Simulation summary

formula  space group  case  expt.  theory  remark  result
AgB  #166  -  -  r2SCAN meta-GGA  -  mass density 7.984 g/cc; mean nearest-neighbor separation 2.198 Å; lattice constant a 2.994 Å; unit cell dimension c 19.08 Å; mean bond length between the Ag site and its 6 nearest neighbours 2.669 Å
TiMnRhSn  #216  -  -  DFT-LDA  -  atomic volume 14.1 A^3/atom
PbIrF6  #148  -  -  SevenNet-l3i5 (machine-learned potential)  -  lowest ω_opt(Γ) (< 0 if imaginary) 69.25 cm⁻¹
WN  Pnma  -  WN (P-6m2): volume 10.23 Å³/atom (diffraction)  DFT (PBEsol)  -  atomic volume 10.0 A^3/atom
Pt5Ag4  #139  -  -  SG4  -  atomic volume 15.5 A^3/atom
SrMgNiGa  #160  -  -  MACE-MPA-0 (machine-learned potential)  -  K0 37 GPa
SiC  #156  (11-20) plane strained biaxially by +3%, remaining dimensions unchanged  unstrained SiC (cubic, F-43m): smallest direct gap 6.0 eV (300 K)  HSEsol  -  calculated direct band gap 3.642 eV; elastic strain energy 33.82 meV per atom; average in-plane stress (tensile positive) 16.73 GPa
KSr2O6I  R-3  -1.5% biaxial strain in the (11-20) plane  -  r2SCAN meta-GGA  -  atomic volume 15.1 A^3/atom
PtPbAsO6  #149  -  -  r2SCAN meta-GGA  -  atomic volume 12.6 A^3/atom
SnPd2Cu  Fm-3m  -  -  HSE06 hybrid DFT  -  atomic volume 15.5 A^3/atom
Ge5SSe2Te2  #166  -  -  DFT-LDA  doubtful: it includes the strain energy of another functional's geometry  E_f -0.18 eV per atom
GeSb2Te4  R3m  -  -  rVV10  -  atomic volume 33.2 A^3/atom
TaInSe2  P-6m2  -  -  DFT (PBEsol)  -  resistivity–mean free path product in the basal plane 21.89 10⁻¹⁶ Ω m²; ρ × λ parallel to the c axis 32.92 10⁻¹⁶ Ω m²
Cd4HgZnS6  #156  -  -  r²SCAN+SOC  -  electron band mass 0.14 m0
ZnZrNi2  #123  -  -  DFT (PBEsol)  -  DOS within ~0.2 eV of EF 0.741 states/eV per atom; mean magnitude of the group velocity on the Fermi surface 3.437 10⁵ m/s; Voigt–Reuss–Hill shear modulus 29.69 GPa; Hill Young's modulus EH 83.59 GPa; c11 152.6 GPa; c12 141.0 GPa
Pb2ZnSnTe4  #160  -  -  r2SCAN meta-GGA  -  E_f -0.36 eV per atom